Simulation summary

compound & space group & method & remark & result & expt. \\
\hline
SrSeS & #46 & HSE06 & - & calculated lowest direct bandgap 2.80 eV & - \\
BeV$_2$TiGe & #139 & r²SCAN & - & calculated density 5.79 g/cc; energy of cohesion 4.77 eV/atom; N(E$_F$) 0.43 per eV per atom & - \\
double perovskite MoNiLa$_2$O$_6$ & - & r²SCAN & - & calculated density 6.96 g/cc; energy relative to competing phases 107 meV per atom; energy of cohesion 6.27 eV/atom & - \\
Au$_2$Ba & #62 & GGA-PBE & - & atomic volume 30.2 Å^3/atom & Au2Ba (P6/mmm): volume = 27.44 Å³/atom (diffraction) \\
Er$_2$Ba$_3$O$_6$ & #12 & r²SCAN & 4f levels left out & calculated band gap 2.96 eV & - \\
AlCeF$_6$ & #148 & r²SCAN+U & - & atomic volume 14.7 Å^3/atom & - \\
ScMg5Au4 & R-3m & r²SCAN & - & magnetic moment per atom 0.00 μ_B/atom & - \\
Co3Ga2Sn & P-6m2 & r²SCAN & - & calculated band gap 0.00 eV & - \\
CuCsF$_4$ & #189 & HSE06 & - & maximum local moment m$_{max}$ 1.26 Bohr magnetons; magnetization 0.00 T; energy of the lowest non-ferromagnetic order relative to the ferromagnetic state -134 meV per magnetic atom & - \\
CdCaAs$_2$ & #11 & r²SCAN+rVV10 & - & calculated band gap 0.00 eV & - \\
PrAu4Zn2 & I4/mmm & r²SCAN & - & atomic volume 18.8 Å^3/atom & - \\
Mn$_3$LiO$_6$ & #10 & r²SCAN+U & - & atomic volume 12.1 Å^3/atom & - \\
IrReO6 & R-3 & r²SCAN & - & magnetic moment per atom 0.25 μ_B/atom & - \\
InNiPa & #216 & r²SCAN & - & magnetic moment per atom 0.00 μ_B/atom & - \\
Yb2Sn & P63/mmc & r²SCAN & - & calculated density 9.19 g/cc; energy relative to competing phases -55 meV per atom; energy of cohesion 3.17 eV/atom; N(E$_F$) 0.73 per eV per atom & - \\
SrBeCm$_2$O$_5$ & #140 & r²SCAN & - & calculated density 9.80 g/cc; energy relative to competing phases 5 meV per atom; energy of cohesion 6.31 eV/atom & - \\
strontium superoxide & #71 & r²SCAN & - & atomic volume 14.0 Å^3/atom & - \\
Au$_2$PbSe$_2$ & #141 & HSE06 & - & calculated band gap 1.36 eV & - \\
PdRb$_2$H$_4$ & #136 & r²SCAN & - & ΔH$_f$ -0.34 eV/atom & - \\
CaCo2Sb2 & P4/nmm & GGA-PBE & - & calculated density 6.79 g/cc; energy relative to competing phases 99 meV per atom; energy of cohesion 3.79 eV/atom; N(E$_F$) 0.60 per eV per atom & - \\
Sm5CuBi3 & No. 189 & the free ion's multiplets & - & effective magnetic moment of the free f ion at 300 K 1.6 Bohr magnetons & - \\
PaSe2Cl & P21/m & optB86b-vdW & - & calculated density 6.97 g/cc; energy relative to competing phases 7 meV per atom & - \\
CaAgF$_4$ & #140 & r²SCAN & - & atomic volume 13.7 Å^3/atom & - \\
NiCo2S4 & Imma & GGA-PBEsol & - & ΔH$_f$ -0.55 eV/atom & - \\